Computed values

* Cu1 In4 (P4/nbm, no. 125), (001) face, 17.3 Å thick: DFT (PBEsol) specific surface energy 0.5 J m⁻²
* Co1 Ru1 Ta1 Ti1 (Pmmm, no. 47), tungsten dopant on a tantalum site, 1 of 8 replaced: hybrid DFT (HSE06) density of states within about 0.4 eV of the Fermi energy 0.299 states/eV per atom, spin polarization near the Fermi level 37.21 %, cell spin magnetic moment 15.43 μ_B, largest local magnetic moment (spin contribution) 1.866 μ_B
* Ca2LaInS4 (P2/m): MS1 formation energy -1.8 eV atom⁻¹
* ζ′-Au5Sn, indium dopant on a gold site (next to 10 Au and 2 Sn), 1 of 20 replaced: PET-OMAD-S (machine-learned potential) ΔE_sub -0.2 eV
* Ag2 Cu1 S4 Ti1 (I-42m, no. 121), chromium dopant on a titanium site, 1 of 4 replaced: DFT (r2SCAN) ΔE_sub 2.2 eV
* Bi3SbO7 (P-1), Mg substituting for Bi (6-fold site), 1 in 12: HSE12s calculated largest gap near E_F 2.645 eV, calculated energy separation between the highest filled and lowest empty states 1.042 eV, cell spin magnetic moment 1 μ_B, largest local magnetic moment (spin contribution) 0.204 μ_B; vs experiment: undoped Bi3SbO7 (P-1): band gap = 2.71 eV (powder, UV-vis diffuse reflectance)
* As1 Ga3 In2 Sb4 (Imm2, no. 44), (100) face, 6.6 Å thick: DFT (PBEsol) specific surface energy 0.5 J m⁻²
* L12 AgCu3, (111) face, 6.4 Å thick: DFT (r2SCAN) (remark: doubtful: the k-mesh, or the interpolation on it, may be too coarse) density of states within about 0.2 eV of the Fermi energy 0.556 states/eV per atom
* Ag1 Au3 Sb4 Te4 (Cm, no. 8): PET-OMat-S (machine-learned potential) (remark: doubtful: it relaxed to a cell whose proportions differ from the given one's by over 8%) K_0 24 GPa
* Au4 Bi4 O4 S3 Se1 (Imm2, no. 44): DFT (r2SCAN) cell volume per atom 19 Å3/atom
* SnSi6Ge5 (P1): DFT (r2SCAN) (remark: doubtful) electron effective mass 0.14 m₀
* Sr4Sn4O11 (Pm): MACE-MPA-0 (machine-learned potential) formation energy -2.3 eV atom⁻¹
* In4GaN5 (Imm2), (100) surface, 5.2 Å film: SOGGA VBM depth below vacuum 5.0 eV
* Ge1 O8 Zr3 (I-42m, no. 121), neutral lithium interstitial, 24-atom cell, chemical potentials of the pure elements: DFT-LDA (remark: doubtful: it includes the strain energy of another functional's geometry) formation energy E_f 1.1 eV
* Hf2 Pt3 S7 Se3 (Cm, no. 8): r2SCAN+rVV10 (remark: doubtful) electron effective mass 0.83 m₀
* CaVGe3 (P63/mmc), (11-20) surface, 6.1 Å film: HISS (remark: doubtful: it includes the strain energy of another functional's geometry) specific surface energy 1.4 J m⁻²
* U3O8 (Cmmm), (100) surface, 6.9 Å film: DFT (PBEsol) net magnetization 0.2 μB per atom
* Al1 Mo2 Ti1 (F-43m, no. 216), (110) face, 8.8 Å thick: DFT (PBEsol) specific surface energy 2.3 J m⁻²
* chalcopyrite cadmium silicon diarsenide, palladium dopant on a silicon site, 1 of 8 replaced: optB88-vdW (remark: doubtful: it includes the strain energy of another functional's geometry) ΔE_sub 1.5 eV
* Hf5Te4 (I4/m), Re substituting for Hf (12-fold site), 1 in 15: MS1 ΔE_sub 1.1 eV
* GaAl2N3, (010) film, about 14 Å thick ({110} on the underlying cubic axes): hybrid DFT (HSE06) conduction band minimum below the vacuum level 2.8 eV
* Ag2 As1 Mg1 S4 (I-4, no. 82), neutral magnesium vacancy, 32 atoms per supercell: hybrid DFT (HSE06) density of states within about 0.4 eV of the Fermi energy 0.257 states/eV per atom
* Ba2LuBiO6 (C2/m), Ge substituting for Bi, 1 in 4: SevenNet-0 (machine-learned potential) ΔE_sub -0.8 eV
* Rh1 Ta5 (Cmmm, no. 65), (010) face, 13.6 Å thick: hybrid DFT (HSE06) WF 4.8 eV